DFT results

PET-OMat-S (machine-learned potential) gives BeCdHgSe3 (P3m1) (under biaxial strain of -1% in the (0001) plane) an E(ε) − E(0) of 1.262 meV atom⁻¹ and a mean biaxial stress (tension positive) of -0.789 GPa. LDA gives CsRbWO4 (I-4) a mean atomic volume of 28.3 A^3/atom. GW (G₀W₀@PBE) predicts that CSe2 (Pa-3) (at 2 GPa) has a calculated band gap of 3.54 eV. PBEsol predicts that CaPt2AlSn (P4/nmm) has a density of states N(E) averaged over approximately EF ± 0.2 eV of 0.554 states/eV per atom. HSE06 gives Sr4As2ClBr (P-1) (at a pressure of 3 GPa) an a of 8.664 Å, a b-axis lattice constant of 8.756 Å, a unit-cell parameter c of 8.736 Å, a volumetric mass density of 4.330 g cm⁻³, an average nearest-neighbour interatomic distance of 3.021 Å and a minimum distance from Br to its nearest neighbors of 3.115 Å. In experiments on GaAs (F-43m), the longitudinal speed of sound is 5.15 km/s (acoustic velocity for backward Brillouin scattering) and the transverse speed of sound is 3.35 km/s (300 K). In experiments on GaAs (zincblende, F-43m), the Debye temperature is 344 K (300 K). PBEsol gives SC16 GaAs (Pa-3) a longitudinal wave velocity of the polycrystalline aggregate of 4.692 km s⁻¹, an aggregate shear-wave velocity VS of 2.765 km s⁻¹ and an elastic Debye temperature θD of 331.7 K. r2SCAN gives Ag9NTe3 (Pm-3m) a B0 of 68 GPa. As measured, SeO2 (P42/mbc) has a volume of 14.58 Å³/atom (139 K, diffraction). r2SCAN+D3(BJ) gives selenium(IV) oxide (SeO2) (P212121) a mean atomic volume of 14.3 A^3/atom. HSE06 predicts that Sr2LuO3F (P4/nmm) has a mean atomic volume of 16.6 A^3/atom. HSE06 predicts that ScGaB2O6 (R-3) has a formation energy per atom of -2.71 eV per atom. PBEsol gives MgLa2SiSe6 (R-3) an effective mass of electrons of 0.63 m_e. PBEsol predicts that Mg12Ag2AlGa (Cmmm) (under biaxial strain of -1% in the (001) plane) has a longest Al bond length in the first coordination shell of 3.241 Å and a relative change in the (001) interplanar spacing of 1.167 %. When BaTiO3 (phase not stated) is measured, the density is 6.02 g/cm³ (with 0.45 wt% Fe2O3). r2SCAN predicts that BTO (BaTiO3) (P3m1) has a volumetric mass density of 5.616 g cm⁻³, an average nearest-neighbour interatomic distance of 2.122 Å, an a of 3.565 Å, a unit-cell parameter c of 6.265 Å and a d_avg (O site to first-shell neighbours) of 2.364 Å. LDA gives FeNi6Cu (P4/mmm) a mean atomic volume of 10.2 A^3/atom. MACE-MPA-0 (machine-learned potential) predicts that Ca3Sc2O7 (I4/mmm) has a formation energy per atom of -2.87 eV per atom. PET-OMat-S+D3(BJ) (machine-learned potential) gives Bi2Sb2STe5 (R3m) (ε_[11-20] = +2%, uniaxial) an E(ε) − E(0) of 1.464 meV atom⁻¹ and a stress along the uniaxial loading direction (positive for tension) of 0.737 GPa. SOGGA11 predicts that Ce2Pt4ZnSn3 (P-4m2) (-2.25% biaxial strain in the (110) plane, other dimensions held) has a calculated band gap of 0.00 eV. PBEsol predicts that Rb2SrSn2S4 (C2/m) (-1% biaxial strain in the (001) plane) has a mean atomic volume of 29.1 A^3/atom. PBEsol gives Mg3Mn3Se2Te4 (P3m1) a Voigt–Reuss–Hill shear modulus of 11.36 GPa, a VRH Young's modulus of 31.37 GPa, an elastic stiffness coefficient c11 of 60.48 GPa, an elastic stiffness coefficient c12 of 37.66 GPa, an elastic stiffness coefficient c13 of 33.74 GPa and an elastic stiffness coefficient c33 of 61.15 GPa. rev-vdW-DF2 gives Hf2MoSe3Te3 (P3m1) a mean atomic volume of 25.5 A^3/atom. optB88-vdW gives BaSrRhGe (R3m) (under biaxial strain of -1% in the (0001) plane) (remark: doubtful) a ⟨vF⟩ of 2.294 10⁵ m/s. PET-MAD-S 1.6 (machine-learned potential) predicts that Rb2ZnHgF6 (Fm-3m) has a wavenumber of the lowest-lying optical phonon at the Brillouin zone centre (negative if imaginary) of 49.55 cm^-1. PBEsol predicts that Zr4FeIr3 (I4/mmm) has a formation energy per atom of -0.66 eV per atom. SevenNet-l3i5 (machine-learned potential) predicts that MnFe3Co (I4mm) (remark: doubtful: it relaxed to a cell whose proportions differ from the given one's by over 8%; without LO-TO splitting) has a top zone-centre optical mode of 328 cm^-1. r2SCAN gives Li2Ba7Cd2P12O40 (P-1) a formation energy per atom of -2.73 eV per atom. r2SCAN gives HfGe2SiO8 (Pmmn) an effective mass of electrons of 0.33 m_e. HSE06 gives sodium thioarsenate (Na3AsS4) (I-43m) a formation energy per atom of -0.86 eV per atom. PET-MAD-S 1.6 (machine-learned potential) predicts that HP-clinoenstatite magnesium metasilicate ((100) plane strained biaxially by +2%, remaining dimensions unchanged) has an E(ε) − E(0) of 7.265 meV atom⁻¹ and a mean biaxial stress (tension positive) of 5.468 GPa. PBEsol predicts that LaPdGaSi (Cmcm) has a mean atomic volume of 20.0 A^3/atom. r2SCAN gives CuAgCrO4 (I-4) (remark: doubtful) a reciprocal of the direction-averaged inverse hole effective mass of 1.205 m_e. r2SCAN predicts that Rh3Co (P63/mmc) has a net spin moment of 0.95 μ_B/atom. WC gives β-dichromium nitride (at a pressure of 16 GPa) a density of states N(E) averaged over approximately EF ± 0.2 eV of 1.038 states/eV per atom.